DFT results

Task: estimate the GGA-PBE result for AuCu$_{3}$Sn$_{4}$ [C2/m] ((001) in-plane biaxial strain of -1.5%).
Answer: electronic DOS in a window of about ±0.2 eV centered on the Fermi energy 0.308 states/eV per atom, E$_{strained}$ − E$_{unstrained}$ 3.856 meV atom⁻¹ and average in-plane stress (tensile positive) -2.039 GPa

Q: What does GGA-PBEsol give for ordered Sc$_{0.5}$In$_{0.25}$Al$_{0.25}$N [R-3m] (-2% axial strain in the [0001] direction)?
A: The static k value is 34.7.

Task: estimate the GGA-PBE result for Sn$_{3}$Te$_{2}$ [P2$_{1}$/m].
Answer: ΔH$_{f}$ -0.08 eV per atom

Q: What does WC give for Ba$_{2}$ZrPbO$_{6}$ [P4/mmm]?
A: The wavenumber of the lowest-lying optical phonon at the Brillouin zone centre (negative if imaginary) is -72.45 cm^-1.

Task: estimate the HSE06@PBE result for rock-salt LiCl [Fm-3m] (-1.6% uniaxial strain along [001]).
Answer: computed minimum direct band gap 7.911 eV
Experiment gives unstrained LiCl (Fm-3m) a band gap of 9.4 eV.

Task: estimate the MACE-MPA-0 (machine-learned potential) result for WReS$_{6}$ [P4/m].
Answer: G$_{H}$ 24.31 GPa, E$_{VRH}$ 66.69 GPa, second-order elastic constant C$_{11}$ 152.5 GPa, second-order elastic constant C$_{12}$ 60.05 GPa, second-order elastic constant C$_{13}$ 33.84 GPa and second-order elastic constant C$_{33}$ 221.0 GPa

Q: What does GGA-PBEsol give for HfV [P-6m2] (at 10 GPa)?
A: The volume change is -6.955 %.

Q: What does GGA-PBEsol give for Sr$_{2}$HfPbO$_{6}$ [Amm2]?
A: The ΔH$_{f}$ is -2.59 eV per atom.

Task: estimate the GGA-PBEsol result for Ga$_{5}$Al$_{2}$P$_{2}$As$_{5}$ [R3m].
Answer: ΔH$_{f}$ -0.37 eV per atom

Task: estimate the PBE+D3(BJ) result for CdS [F-43m] (in the CdSe lattice).
Answer: polycrystalline Poisson's ratio ν (Hill average) 0.252, longitudinal sound velocity v$_{l}$ (polycrystalline) 3.613 km/s, shear sound speed (polycrystalline) 2.079 km/s and Debye temperature Θ$_{D}$ from the average sound velocity 224.7 K
Experimentally, unstrained CdS (P63mc) has a Poisson's ratio of 0.364 (isotropic average of measured elastic constants) and a longitudinal speed of sound of 4.47 km/s. Experimentally, unstrained CdS (hexagonal, point group 6mm, P63mc) has a transverse speed of sound of 1.8 km/s (single crystal, shear mode). Experimentally, unstrained CdS (wurtzite, P63mc) has a Debye temperature of 215 K (calorimetric, low-temperature limit).

Task: estimate the LDA result for LaVS$_{4}$ [P2/m] (in the LaVSe$_{4}$ lattice).
Answer: net spin moment 0.32 μ_B/atom

Task: estimate the GGA-PBEsol result for wurtzite AlAs.
Answer: average volume per atom 22.9 A^3/atom
Measurements on AlAs (F-43m) find a volume of 22.67 Å³/atom (diffraction).

Task: estimate the HSE06@PBE result for GeSn2N4 [P21/m].
Answer: computed minimum direct band gap 2.001 eV

Task: estimate the PET-MAD-S 1.6 (machine-learned potential) result for YScIn$_{2}$N$_{4}$ [Pmmm] (+3% axial strain in the [001] direction).
Answer: E$_{strained}$ − E$_{unstrained}$ 10.80 meV atom⁻¹ and longitudinal stress in uniaxial tension (+) or compression (−) 8.812 GPa

Task: estimate the MACE-MPA-0+D3(BJ) (machine-learned potential) result for SnSiO4 [Cc] (+2.4% uniaxial strain along [010], other dimensions held).
Answer: E$_{strained}$ − E$_{unstrained}$ 1.449 meV atom⁻¹ and longitudinal stress in uniaxial tension (+) or compression (−) 1.163 GPa

Task: estimate the MS2 result for ordered Na$_{0.75}$Rb$_{0.25}$F [Pm-3m] (remark: doubtful: it includes the strain energy of another functional's geometry).
Answer: relative energy E$_{rel}$ (reference: Cmmm ordering) 71.26 meV atom⁻¹